We ran GGA-PBEsol on Na2BaSnCl6 in R3 and found that its volume is 28.7 Å^3/atom.
We ran GGA-PBEsol on SrPbSeO6 in P312 (on the lattice of SrPbTeO6) (remark: doubtful) and found that its ε_s is 14.8.
When η-AuSn4 in Ccce ((010) biaxial strain, ε = -0.8%) is calculated with HISS+SOC, the calculated energy gap is 0.00 eV.
When Cs2CaCd2S4 in C2/m is calculated with PET-MAD-S 1.6 (machine-learned potential), the volume is 29.2 Å^3/atom.
We ran HSE12s on Mo4SeTe7 in Cm and found that its calculated E_g (direct) is 1.182 eV.
We ran GGA-PBEsol on NaAlS2 in C2/c and found that its θ_D^el is 313.1 K.
We ran SOGGA on Mg2Ge2PBi3 in C2 (applied [001]–[010] shear of +6.75%) and found that its strain energy E_s is -2.232 meV atom⁻¹ and its tangential stress is 0.437 GPa.
We ran HSE on MnPd2Pb in Fm-3m ((001) biaxial strain, ε = +1.2%) (remark: without LO-TO splitting) and found that its ω_max(Γ) is 160 cm-1.
When AlGaP2 in P-4m2 (4 + 4 superlattice) is calculated with r²SCAN, the ρ_calc is 3.227 g cm⁻³, the mean distance to the closest neighbouring atom is 2.366 angstrom, the a-axis lattice constant is 3.865 angstrom, the unit-cell edge length c is 21.85 angstrom, the average distance d_avg from Ga to the 4 nearest atoms is 2.364 angstrom and the average distance d_avg from Al to the 4 nearest atoms is 2.369 angstrom.
Experimentally, CdNi (Fd-3m) has a volume of 15.39 Å³/atom (diffraction). When CdNi in R-3m is calculated with GGA-PBEsol, the volume is 14.9 Å^3/atom.
We ran HSE on HfCrSi2C4 in P3m1 and found that its maximum spin magnetic moment on a single atom is 2.071 μB.
When ZnZr2Sn in I4/mmm (using the MgZr2Sn cell parameters) is calculated with r²SCAN, the N(E) within ~0.2 eV of E_F is 0.580 states/eV per atom, the Fermi-surface average of v_F is 4.887 10⁵ m/s, the intraband plasma frequency ω_p (isotropic average) is 4.497 eV, the in-plane Drude plasma frequency is 4.865 eV, the free-carrier plasma energy in the c direction is 3.653 eV and the mean ρ_0 × λ over crystal directions is 13.53 10⁻¹⁶ Ω m².
We ran GGA-PBEsol on SrAgIBr5 in P1 and found that its ρ_calc is 4.105 g cm⁻³, its mean distance to the closest neighbouring atom is 2.634 angstrom, its a-axis lattice constant is 4.739 angstrom, its b is 7.682 angstrom, its unit-cell edge length c is 8.059 angstrom and its average Br nearest-neighbor distance is 2.549 angstrom.
We ran r²SCAN+D3(BJ) on HgAlSF in P3m1 (remark: doubtful) and found that its hole conductivity effective mass (directional harmonic mean) is 0.697 m_e.
When Ga5N4Sb in Imm2 is calculated with r²SCAN, the ρ_calc is 6.307 g cm⁻³, the mean distance to the closest neighbouring atom is 2.039 angstrom, the a-axis lattice constant is 3.198 angstrom, the b is 18.30 angstrom, the unit-cell edge length c is 4.736 angstrom and the average Sb-site bond length (4 nearest neighbors) is 2.696 angstrom.
When Na3MoO3F3 in R3 ((0001) biaxial strain, ε = -3%) is calculated with GGA-PBEsol, the strain energy E_s is 7.592 meV atom⁻¹ and the average in-plane normal stress (+ tensile, − compressive) is -3.114 GPa.
We ran HSE on SnTe2 (tin ditelluride) in Fdd2 and found that its calculated energy gap is 1.61 eV.
We ran GW (G0W0 from PBEsol) on Ba2CdC3N6 in C2/m and found that its calculated energy gap is 4.06 eV.
When ordered In0.8Al0.2N in R3m (uniaxial strain ε = -3% along [1-100]) is calculated with HSE, the calculated energy gap is 0.89 eV.
We ran HSE on VTiGe in P-62m and found that its N(E) within ~0.2 eV of E_F is 0.514 states/eV per atom.
When BaZrP2 in R-3m is calculated with vdW-DF-C09, the E_form is -1.28 eV atom⁻¹.
We ran HSE on LaYInGa in P4mm and found that its calculated energy gap is 0.00 eV.
We ran HSE on ordered In0.25Ga0.75N in Pmm2 (remark: doubtful: it includes the strain energy of another functional's geometry) and found that its E_form is -0.40 eV atom⁻¹.
When GaAl2BSb4 in P3m1 is calculated with r²SCAN-L, the volume is 26.5 Å^3/atom.